Simulation summary

We ran HLE17 on AlB2-type VB$_{2}$ in P6/mmm (+3% [0001]/[1$\bar{1}$00] shear strain) and found that its density of states within about 0.2 eV of the Fermi energy is 0.429 states/eV per atom and its average v$_{F}$ is 4.306 10⁵ m/s.

When SrRu$_{2}$BGe$_{2}$ in P4/mmm is calculated with GGA-PBEsol, the ρλ perpendicular to the c-axis is 18.94 10⁻¹⁶ Ω m², the c-axis resistivity–mean free path product is 15.89 10⁻¹⁶ Ω m², the isotropic Poisson ratio (VRH) is 0.228, the longitudinal acoustic velocity (polycrystalline average) is 5.769 km/s, the transverse sound velocity v$_{t}$ of the polycrystalline aggregate is 3.426 km/s and the θ$_{D}$ from elastic constants is 446.6 K.

When NiAs-type IrSn (at a pressure of 6 GPa) is calculated with HSE (remark: without LO-TO splitting), the highest Γ-point phonon frequency is 189 1/cm.

We ran WC on LiTaOsSi in F$\bar{4}$3m and found that its hole effective mass (harmonic mean over directions) is 0.505 mₑ, its Hill shear modulus is 100.2 GPa, its aggregate Young's modulus Y (VRH) is 259.5 GPa, its second-order elastic constant C$_{11}$ is 290.7 GPa and its second-order elastic constant C$_{12}$ is 171.7 GPa.

We ran r2SCAN+rVV10 on ZrHfMo in P3m1 and found that its density of states within about 0.2 eV of the Fermi energy is 0.924 states/eV per atom.

We ran DFT-LDA on Zn$_{2}$HgPI$_{3}$ in Pm and found that its conduction-band effective mass is 0.18 mₑ.

We ran PET-MAD-S 1.6 (machine-learned potential) on PbGe$_{2}$ in P$\bar{3}$m1 and found that its ΔH$_{f}$ is 0.18 eV atom⁻¹.

We ran MACE-MPA-0 (machine-learned potential) on CsRbCaBrI$_{3}$ in Imm2 and found that its ΔH$_{f}$ is -1.81 eV atom⁻¹.

We ran N12 on FrRbK$_{2}$OI$_{2}$ in I4mm (remark: doubtful) and found that its hole effective mass (harmonic mean over directions) is 2.203 mₑ.

When LaYCo2 in Amm2 is calculated with optB86b-vdW (remark: doubtful: it includes the strain energy of another functional's geometry), the energy of mixing ΔE$_{mix}$ (reference states: LaCo and YCo, both in space group P63/mmc) is 19.36 meV/atom.

We ran AM05 on ordered Mg$_{0.5}$Zn$_{0.5}$S in I4$_{1}$/amd and found that its ΔH$_{f}$ is -0.91 eV atom⁻¹.

We ran GGA-PBEsol on ZnAlSbTe in R3m (uniaxial strain ∥ [1$\bar{1}$00]: +2%) and found that its computed E$_{g}$ is 0.98 eV.

We ran DFT-LDA on ordered Mg$_{2}$Sn$_{0.5}$Ge$_{0.5}$ in P4/mmm and found that its energy of mixing ΔE$_{mix}$ (reference states: Mg$_{2}$Ge and Mg$_{2}$Sn, both in space group Fm$\bar{3}$m) is 15.29 meV/atom.

When K2ScRuO6 in No. 225 is calculated with SG4, the density of states within about 0.2 eV of the Fermi energy is 0.361 states/eV per atom.

As measured, LaFeO3 (orthorhombic perovskite, Pnma) has a saturation moment per atom of 0.0088 μB (single crystal, in a saturating field, weak ferromagnetic moment of canted antiferromagnet). We ran r²SCAN on cubic LaFeO3 in Pm-3m and found that its net magnetic moment μ is 0.84 μ_B/atom.

When LuNi$_{4}$Au in F$\bar{4}$3m is calculated with GGA-PBEsol (remark: without LO-TO splitting), the highest Γ-point phonon frequency is 341 1/cm.

Experimentally, unstrained VNi3 (I4/mmm) has a volume of 11.14 Å³/atom (diffraction). When D022 VNi$_{3}$ in I4/mmm (-0.75% (001) biaxial strain) is calculated with TM, the average volume per atom is 10.8 Å3/atom.

When ordered Sn$_{0.125}$Si$_{0.875}$ in P$\bar{4}$m2 (+2.4% (001) biaxial strain) is calculated with GGA-PBEsol, the average volume per atom is 22.2 Å3/atom.

When half-Heusler ScPtSb in F-43m (-1% biaxial strain in the (110) plane) is calculated with WC, the computed E$_{g}$ is 0.59 eV.

We ran HSE on CaMgScIn in F$\bar{4}$3m and found that its average volume per atom is 25.4 Å3/atom.

When Ta$_{2}$VMo in Fm$\bar{3}$m is calculated with GW (G0W0@PBEsol), the density of states within about 0.2 eV of the Fermi energy is 1.235 states/eV per atom and the average v$_{F}$ is 5.015 10⁵ m/s.

When W$_{2}$VC$_{3}$ in Cm is calculated with optPBE-vdW, the computed E$_{g}$ is 0.00 eV.

We ran r²SCAN on Li2BaSe2 in P-3m1 and found that its mass density is 4.015 g/cc, its average nearest-neighbour interatomic distance is 2.703 Å, its lattice parameter a is 4.458 Å, its cell parameter along the c axis is 7.428 Å and its mean bond length between the Ba site and its 6 nearest neighbours is 3.264 Å.

We ran PET-MAD-S 1.6 (machine-learned potential) on ordered RbLiS$_{0.5}$Se$_{0.5}$ in P4mm and found that its ΔH$_{f}$ is -1.40 eV atom⁻¹.